wolframite-type MgWO4 (P2/c), -0.5% biaxial strain in the (001) plane / GW (G₀W₀@r²SCAN) / calculated smallest direct gap: 5.453 eV [expt.: unstrained MgWO4 (wolframite, monoclinic, P2/c): band gap 4.06 eV]
NaBeAs (P63/mmc), -2% biaxial strain in the (10-10) plane / HSE12s / calculated band gap E_g: 1.82 eV
Co4PdCu (P-6), +0.8% uniaxial strain along [11-20] / DFT-HSE06 / calculated band gap E_g: 0.00 eV
orthorhombic Mg3LaY2Ag3 (Amm2) / vdW-DF2 / volume per atom: 25.9 Å³/atom
monoclinic Ag3Bi2 (C2/m) / vdW-DF3-opt2 / calculated band gap E_g: 0.00 eV
tetragonal BaSr2Sc2O6 (I4/mmm) / DFT-r2SCAN / hole conductivity effective mass (directional harmonic mean): 1.367 m0
monoclinic Fe4B3 (C2/c) / MACE-MPA-0 (machine-learned potential) (remark: without LO-TO splitting) / ω_max(Γ): 705 cm⁻¹
BaCa3S4 (P4/mmm) / DFT-r2SCAN / wavenumber of the lowest-lying optical phonon at the Brillouin zone centre (negative if imaginary): 61.51 cm⁻¹
Li2HgSnS2Se2 (Fmm2) / DFT-PBEsol / formation enthalpy: -0.71 eV/atom
monoclinic Sb2O3 (P2_1/m), at 2 GPa / r²SCAN+D3(BJ) (remark: doubtful) / hole conductivity effective mass (directional harmonic mean): 1.041 m0
Ba3Bi2O7 (I4/mmm), +3% biaxial strain in the (001) plane, other dimensions held / DFT-r2SCAN / DOS within ~0.4 eV of E_F: 0.146 states/eV per atom / strain energy: 20.89 meV/atom / mean in-plane stress σ_∥ (positive = tensile): 6.082 GPa
VPt3 (Pm-3m) / DFT (LDA) / formation enthalpy: -0.43 eV/atom [expt.: VPt3 (I4/mmm): formation enthalpy -110 kJ/mol (direct synthesis calorimetry at 1473 K)]
tetragonal BaTiSn2O6 (P4mm), on the lattice of BaZrSn2O6 / DFT-HSE06 / calculated band gap E_g: 2.87 eV
monoclinic CoSi2 (C2/m) / DFT (LDA) / DOS within ~0.2 eV of E_F: 0.416 states/eV per atom
tetragonal NaBeBi (P4/nmm) / DFT-PBEsol / volume per atom: 22.5 Å³/atom
orthorhombic TiNbRh2Cu (Ama2) / HISS / calculated band gap E_g: 0.00 eV